VKTe₂ (No. 11) by DFT (PBE) → magnetic moment per atom 0.50 μB/atom
CrCuS₂ (No. 160) by r²SCAN+rVV10 → theoretical band gap 0.84 eV [experimental value: CrCuS2 (R3m): band gap = 0.83 eV (nanostructure, UV-vis-NIR absorption)]
Ba2RhIrN2 (C2/m) by hybrid DFT (HSE06) → theoretical smallest direct gap 0.22 eV
CrAsS (No. 31) by DFT (PBE) → crystal density 5.00 g/cm^3, E_compound − E_competing phases 95 meV per atom, cohesive energy Ec 3.74 eV atom⁻¹, total density of states (TDOS) at EF 0.08 per eV per atom
Na3Cr4O8 (R-3m) by DFT (r2SCAN) → crystal density 4.33 g/cm^3, E_compound − E_competing phases 73 meV per atom, cohesive energy Ec 4.87 eV atom⁻¹, total density of states (TDOS) at EF 0.36 per eV per atom
Fe₃Sr₈N₈ (No. 12) by DFT (PBE) → crystal density 4.50 g/cm^3, E_compound − E_competing phases 27 meV per atom, cohesive energy Ec 4.30 eV atom⁻¹, total density of states (TDOS) at EF 0.28 per eV per atom
monoclinic Pt₂LaGe₂ (No. 14) by DFT (r2SCAN) → V/N 19.5 A^3/atom
Gd₃CaSbO₄ (No. 8) by DFT (PBE) → theoretical band gap 0.37 eV
U (No. 63) by DFT (r2SCAN) → formation energy from the elements 0.00 eV atom⁻¹
AlF3 (Pm-3m) by DFT (r2SCAN) → theoretical band gap 8.61 eV [experimental value: AlF3 (R-3c): band gap = 11.0 eV (approximate value)]
TiLi₂SiO₅ (No. 2) by DFT (r2SCAN) → crystal density 2.95 g/cm^3, cohesive energy Ec 5.86 eV atom⁻¹
AlTcSi (No. 129), temperature: 1200 by PET-MAD → linear thermal expansivity α averaged over 300–1200 K in MD with a foundation potential 9.7 10⁻⁶/K, axial CTE anisotropy α_max − α_min (300–1200 K, universal MLIP MD) 0.3 10⁻⁶/K
NaSiH₃ (No. 160) by DFT (r2SCAN) → crystal density 1.24 g/cm^3, E_compound − E_competing phases 74 meV per atom, cohesive energy Ec 2.60 eV atom⁻¹
rhombohedral FeF₃ by spin-polarised G₀W₀@HSE06 → separation between the conduction band edge and the lowest unoccupied d level in G₀W₀ starting from HSE06 0.00 eV
AlTc₂U (No. 225) by DFT (PBE) → magnetic moment per atom 0.00 μB/atom
Os₂Hf (No. 227) by DFT (r2SCAN) → bulk elastic modulus 289 GPa
Cd₃Be₂Li₅P₅ (No. 5) by DFT (r2SCAN) → shear modulus G 47 GPa, E 113 GPa
NaAg2SbS3 (Cc) by r²SCAN+rVV10 → theoretical band gap 1.61 eV
AlAgSiTe₄ (No. 82) by DFT (r2SCAN) → formation energy from the elements -0.29 eV atom⁻¹
C3H4Se2 (P-1) by r²SCAN+rVV10 → magnetic moment per atom 0.00 μB/atom
PdFr₂Br₄ (No. 139) by r²SCAN+rVV10, harmonic → minimum optical phonon frequency at q = 0 (r2SCAN, imaginary given as negative) 14 cm⁻¹, highest Γ-point phonon frequency without LO-TO splitting (r2SCAN) 242 cm⁻¹, lowest phonon frequency at cell-doubling wave vectors from r2SCAN (negative values denote imaginary modes) 15 cm⁻¹, largest imaginary phonon frequency (r2SCAN, given as negative, 0 if none) 0 cm⁻¹, highest phonon frequency calculated with r2SCAN 247 cm⁻¹, mean phonon wavenumber at the r²SCAN level 92 cm⁻¹
Cs2AsF5 (I4mm) by GW (G₀W₀@r²SCAN) → theoretical band gap 8.18 eV
CoMoP (No. 189) by DFT (r2SCAN) → magnetic moment per atom 0.07 μB/atom
CoCsCl₄ (No. 88) by r²SCAN+U+rVV10 → V/N 32.6 A^3/atom